{"compound": "Al2ScN3", "space_group": "#156", "system": "biaxial ε∥ = +2%, (0001) plane", "method": "GGA-PBEsol", "static k value": 11}
{"compound": "rutile hafnia", "space_group": "#136", "system": "uniaxial strain ε = -1% along [100]", "method": "GGA-PBEsol", "static k value": 26, "measured": "unstrained HfO2 (phase not stated): static permittivity 25 (bulk value)"}
{"compound": "α-PbO2-type GeO2", "space_group": "Pbcn", "method": "GGA-PBE", "static k value": 15, "measured": "GeO2 (P42/mnm): static permittivity 14.5 (single crystal, in the basal plane, infrared reflectance)"}
{"compound": "InScN2", "space_group": "#31", "method": "GGA-PBEsol", "static k value": 12}
{"compound": "AlGa3P4", "space_group": "#156", "system": "uniaxial strain ε = -1% along [0001]", "method": "GGA-PBEsol", "static k value": 12}
{"compound": "ScTaO4", "space_group": "Cmmm", "system": "-2% biaxial strain in the (100) plane", "method": "GGA-PBEsol", "static k value": 39}
{"compound": "Al5PAs4", "space_group": "#160", "method": "GGA-PBEsol", "static k value": 11}
{"compound": "ZnMgO2", "space_group": "#166", "system": "uniaxial strain ε = -1.5% along [0001]", "method": "PBE+U+D3(BJ)-ATM", "static k value": 16}
{"compound": "AlGaInP3", "space_group": "#8", "system": "under 4 GPa pressure", "method": "GGA-PBE", "static k value": 12}
{"compound": "HZO (HfZrO4)", "space_group": "#65", "method": "GGA-PBEsol", "static k value": 30, "measured": "Hf0.5Zr0.5O2 (alloy): static permittivity 61 (10 nm film, 1 kHz, zero bias, oxygen-deficient (0.1 s ozone dose), mixed orthorhombic/tetragonal, small-signal capacitance)"}
{"compound": "Al2GaScO6", "space_group": "#164", "system": "at the lattice parameters of ScInAl2O6", "method": "GGA-PBE", "static k value": 19}
{"compound": "Al3Ga2InN6", "space_group": "#156", "system": "biaxial ε∥ = -0.8%, (10-10) plane", "method": "GGA-PBE", "remark": "doubtful", "static k value": 10}
{"compound": "Ca3SrF8", "space_group": "#221", "method": "GGA-PBEsol", "static k value": 8}
{"compound": "delafossite CuRhO2", "space_group": "R-3m", "method": "GGA-PBEsol", "remark": "doubtful", "static k value": 13}
{"compound": "zirconium tetrachloride (ZrCl4)", "space_group": "#13", "system": "uniaxial strain ε = -3% along [010]", "method": "PBE+D3(BJ)", "static k value": 6}
{"compound": "AgLaO2", "space_group": "#194", "system": "under 5 GPa pressure", "method": "BLYP", "static k value": 11}